Calculated properties

NaTaO3 [R3c] by MACE-MPA-0 (machine-learned potential) => elastic stiffness coefficient c<sub>44</sub> 59.08 GPa, Hill-averaged Poisson ratio 0.259, longitudinal sound velocity v<sub>l</sub> (polycrystalline) 5.704 km/s, aggregate shear-wave velocity V<sub>S</sub> 3.254 km/s, Debye temperature from elastic constants 467.0 K
PtPd<sub>2</sub>Co<sub>3</sub>Si<sub>3</sub> [Amm2, no. 38] by WC => net spin moment 0.18 μB/atom
InN [P63/mmc] by PBE => bulk elastic modulus 148 GPa; vs experiment: InN (wurtzite, P63mc): bulk modulus = 125.5 GPa (fitted with unusually high pressure derivative 12.7, angle-dispersive X-ray diffraction)
ordered MoS<sub>0.25</sub>Se<sub>0.25</sub>Te<sub>1.5</sub> [Pm, No. 6] by GLLB-SC => hole conductivity effective mass (directional harmonic mean) 1.550 mₑ
NaCl-type indium arsenide by MACE-MPA-0 (machine-learned potential) => E<sub>f</sub> -0.05 eV/atom; vs experiment: InAs (F-43m): formation enthalpy = -58.6 kJ/mol, or -0.304 eV/atom (298 K)
FeCuSbAs [P3m1, no. 156] by PBEsol => V/N 16.1 A^3/atom
Ni<sub>3</sub>O<sub>4</sub> spinel, ε<sub>biax</sub> = +2% in the (001) plane by r²SCAN => average DOS within approximately ±0.4 eV of the Fermi level 0.628 states/eV per atom, strain energy 4.903 meV/atom, mean in-plane stress (negative in compression) 3.939 GPa
HfSnS4, sheet by MS2 => CBM depth below vacuum 6.22 eV
Ga<sub>5</sub>PAs<sub>3</sub>Sb [R3m, no. 160], at the lattice parameters of In<sub>5</sub>PAs<sub>3</sub>Sb by PBEsol => lowest Γ-point phonon frequency excluding acoustic modes (imaginary reported as negative) 38.30 1/cm
LiYPCl [R3m, no. 160] by r2SCAN+rVV10 => theoretical energy gap 2.24 eV
wurtzite zinc selenide, +2.4% biaxial strain in (10-10), no Poisson relaxation by PET-OMAD-S (machine-learned potential) => strain energy 10.96 meV/atom, mean in-plane stress (negative in compression) 3.095 GPa
Ni<sub>4</sub>TiAl<sub>3</sub> [Im-3m, no. 229] by PBEsol => V/N 12.1 A^3/atom
AlB2N2Sb [Cm] by LDA => V/N 15.1 A^3/atom
CoCd [P-6m2, no. 187] by optB86b-vdW => average DOS within approximately ±0.2 eV of the Fermi level 1.320 states/eV per atom, average band velocity magnitude at E<sub>F</sub> 2.305 10⁵ m/s, spin polarization ratio near the Fermi energy -75.27 %, maximum site-projected spin moment 1.525 μB
Pb<sub>3</sub>SnTi<sub>2</sub>O<sub>9</sub> [P4/mmm, no. 123] by PW91 => theoretical energy gap 1.73 eV
B2 AlNi [Pm-3m, no. 221] by PBE => V/N 12.1 A^3/atom; vs experiment: volume = 11.96 Å³/atom (diffraction)
demicheleite-(Br) (BiSBr) [Pnma], +1% biaxial strain in the (010) plane by PET-MAD-S 1.6+D3(BJ) (machine-learned potential) => V/N 27.9 A^3/atom; vs experiment: unstrained BiSBr (Pnma): volume = 26.00 Å³/atom (diffraction)
CuAu-ordered AlInAs<sub>2</sub> by PBEsol => theoretical E<sub>g</sub> (direct) 0.637 eV
K2NiF4-type Ba<sub>2</sub>RuO<sub>4</sub> by SevenNet-0 (machine-learned potential) => E<sub>f</sub> -2.06 eV/atom
wurtzite silicon carbide, -1% axial strain in the [1-100] direction by MEAM (force field) => V/N 10.3 A^3/atom; vs experiment: unstrained SiC (P63mc): volume = 10.34 Å³/atom (diffraction)
InGaPAs [Pmm2], +1.2% uniaxial strain along [010] by PBE => strain energy 0.920 meV/atom, uniaxial stress (tension positive) 1.055 GPa
γ-tellurium dioxide, +1.5% biaxial strain in (001), no Poisson relaxation by HSE06@PBE => theoretical energy gap 4.04 eV; vs experiment: unstrained TeO2 (amorphous): optical gap = 3.44 eV
hcp gold [P6<sub>3</sub>/mmc, no. 194] by LDA (remark: without LO-TO splitting) => highest phonon wavenumber at q = 0 (without LO–TO splitting) 154 1/cm
ZrTiO<sub>4</sub> (zirconium titanate) [Cm, no. 8], -0.8% axial strain in the [010] direction by PET-OMAD-S (machine-learned potential) => strain energy 0.487 meV/atom, uniaxial stress (tension positive) -1.418 GPa